{"formula": "Ta2Se3Te", "sg": "P3m1, trigonal", "xc": "LDA", "electronic DOS in a window of about ±0.4 eV centered on the Fermi energy [states/eV per atom]": 0.586}
{"formula": "MnPtSb", "sg": "F-43m", "case": "(110) surface, 4.4 Å film", "xc": "LDA", "net magnetization [μB/atom]": 1.3}
{"formula": "HfO2 (hafnium oxide)", "sg": "Pca21, orthorhombic", "case": "(100) facet, film thickness 10.6 Å", "xc": "PBE", "E_surf [J/m2]": 1.1}
{"formula": "MgO (magnesium oxide)", "case": "(001) facet, film thickness 12.7 Å", "experimental value": "MgO (Fm-3m): electron affinity 1 eV", "xc": "r2SCAN", "electron affinity [eV]": 1.2}
{"formula": "antiperovskite AlSc3C", "sg": "Pm-3m, cubic", "experimental value": "a = 4.48 Å (powder)", "xc": "PBE", "unit cell dimension a [Å]": 4.512}
{"formula": "LiCrS2", "sg": "C2/m", "case": "neutral Cr vacancy, 32-atom cell", "xc": "r2SCAN", "remark": "doubtful: the moment doesn't fit the electron count, so bands are partly filled on this k-mesh", "net spin magnetic moment per cell [Bohr magnetons]": 0.984, "largest single-site spin moment (m_max) [Bohr magnetons]": 2.719}
{"formula": "Al2GaInO6", "sg": "Cm, monoclinic", "xc": "SevenNet-0+D3(BJ) (machine-learned potential)", "bulk modulus K [GPa]": 152}
{"formula": "TlAuSe2", "sg": "I-4m2, tetragonal", "case": "(100) facet, film thickness 5.5 Å", "xc": "r2SCAN", "E_surf [J/m2]": 0.1}
{"formula": "InI (indium(I) iodide)", "sg": "Cmcm, orthorhombic", "case": "(001) facet, film thickness 11.7 Å", "xc": "PBE", "calculated smallest direct gap [eV]": 1.816}
{"formula": "B1 lead sulfide", "case": "neutral Pb vacancy (V_Pb), 32 atoms/cell", "experimental value": "undoped PbS (cubic, Fm-3m): band gap 0.41 eV (298 K)", "xc": "rSCAN", "calculated widest band gap in the vicinity of the Fermi level [eV]": 0.624, "calculated energy gap between occupied and unoccupied states [eV]": 0.000}
{"formula": "Ge4Si", "sg": "C2/m, monoclinic", "case": "neutral Ge vacancy (V_Ge) (site 4 of 4), 30 atoms/cell", "xc": "PBEsol", "calculated energy gap between occupied and unoccupied states [eV]": 0.000}
{"formula": "CeAl2", "sg": "Fd-3m", "case": "Zr substituting for Ce, 25% Zr", "xc": "rSCAN", "electronic DOS in a window of about ±0.4 eV centered on the Fermi energy [states/eV per atom]": 1.415, "spin polarization around the Fermi energy [%]": 55.09, "net spin magnetic moment per cell [Bohr magnetons]": 3.073, "largest single-site spin moment (m_max) [Bohr magnetons]": 0.736}
{"formula": "quartz (silica)", "sg": "P3221, trigonal", "case": "(0001) facet, film thickness 9.2 Å", "experimental value": "SiO2 (amorphous): ionisation energy 9.4 eV", "xc": "HSE06@PBE", "ionisation energy [eV]": 9.8}
{"formula": "HfWO4", "sg": "P21/c", "xc": "PBEsol", "electronic DOS in a window of about ±0.4 eV centered on the Fermi energy [states/eV per atom]": 0.534}
{"formula": "Bi3SbTe6", "case": "neutral Bi vacancy (site 1 of 3) in a sheet, 20-atom cell", "xc": "HSE06", "remark": "doubtful: the run may have ended in a false, metastable or unconverged electronic or spin state", "calculated widest band gap in the vicinity of the Fermi level [eV]": 0.360, "calculated energy gap between occupied and unoccupied states [eV]": 0.000, "net spin magnetic moment per cell [Bohr magnetons]": 0.000, "largest single-site spin moment (m_max) [Bohr magnetons]": 0.000}
{"formula": "AlMo4S8", "sg": "I-4m2, tetragonal", "case": "Br at the S position (Br_S) (3-fold site), sublattice concentration 1/16", "xc": "PBEsol", "remark": "doubtful: the smearing may have much effect on the result", "net spin magnetic moment per cell [Bohr magnetons]": 0.006, "largest single-site spin moment (m_max) [Bohr magnetons]": 0.001}
{"formula": "Al2GaInN4", "sg": "P-42m, tetragonal", "case": "neutral N self-interstitial (N_i), 32 atoms/cell", "xc": "AM05", "net spin magnetic moment per cell [Bohr magnetons]": 1, "largest single-site spin moment (m_max) [Bohr magnetons]": 0.409}
{"formula": "Hf2ZrS6", "sg": "C2/m", "xc": "PBE+D3(BJ)", "unit cell dimension a [Å]": 18.78, "b [Å]": 3.616, "unit-cell parameter c [Å]": 5.741, "ρ_calc [g/cm^3]": 5.457, "mean nearest-neighbour (NN) spacing [Å]": 2.542, "conventional unit cell angle β [deg]": 90.02}
{"formula": "Pd3TaTi2Ge3", "sg": "Amm2, orthorhombic", "xc": "LAK", "remark": "doubtful: it includes the strain energy of another functional's geometry", "E_form [eV/atom]": -0.5}
{"formula": "Hf2Al4C5", "sg": "C2/m, monoclinic", "case": "Mo at the Hf position (Mo_Hf), sublattice concentration 1/6", "xc": "PBEsol", "remark": "doubtful: it includes the strain energy of another functional's geometry", "substitutional energy [eV]": 2.3}
{"formula": "InAl5Te3Se3", "case": "sheet", "xc": "PBEsol", "ΔE_mix vs. isostructural 2D In2TeSe and 2D Al2TeSe [meV atom⁻¹]": 5.825}
{"formula": "RuMoN2", "sg": "P63/mmc, hexagonal", "case": "(11-20) facet, film thickness 5.8 Å", "xc": "PBE", "E_surf [J/m2]": 1.6}
{"formula": "InAl5Y2", "sg": "I4/mmm, tetragonal", "xc": "PET-MAD-S 1.6 (machine-learned potential)", "cell volume per atom [Å3/atom]": 20}
{"formula": "MoTaS4", "sg": "C2/m, monoclinic", "case": "sheet, 1L nanosheet", "xc": "PBE", "electronic DOS in a window of about ±0.2 eV centered on the Fermi energy [states/eV per atom]": 0.460}
{"formula": "Ta2AsP", "sg": "Imm2, orthorhombic", "xc": "SevenNet-l3i5 (machine-learned potential)", "E_form [eV/atom]": -0.7}
{"formula": "CuIr", "sg": "R-3m, rhombohedral", "xc": "r2SCAN", "cell volume per atom [Å3/atom]": 13}
{"formula": "NiBNBi", "sg": "P4/nmm, tetragonal", "case": "sheet, 1L nanosheet", "xc": "LDA", "remark": "doubtful: the k-mesh, or the interpolation on it, may be too coarse", "electronic DOS in a window of about ±0.2 eV centered on the Fermi energy [states/eV per atom]": 0.255}
{"formula": "Sn2GeSeTe2", "sg": "P21/m, monoclinic", "case": "(010) facet, film thickness 6.5 Å", "xc": "PW91", "calculated band gap [eV]": 0.7}
{"formula": "AlGa2As3", "sg": "P2, monoclinic", "case": "Si at the As position (Si_As) (next to 2 Al and 2 Ga), sublattice concentration 1/12", "xc": "PBE", "unit cell dimension a [Å]": 5.741, "b [Å]": 5.743, "unit-cell parameter c [Å]": 9.148, "average distance from the dopant site to its 4 nearest neighbors [Å]": 2.445, "volume change per atom [%]": -0.038}
{"formula": "Na4CaCS", "sg": "P-6m2", "case": "P substituting for S, 1 in 4", "xc": "PBEsol", "substitutional energy [eV]": 2.5}
{"formula": "B1 rubidium hydride", "case": "(110) facet, film thickness 8.4 Å", "xc": "TPSS", "remark": "doubtful: it includes the strain energy of another functional's geometry", "E_surf [J/m2]": 0.2}
{"formula": "Bi3SbSe6", "case": "sheet", "xc": "SCAN", "ionisation energy [eV]": 5.9}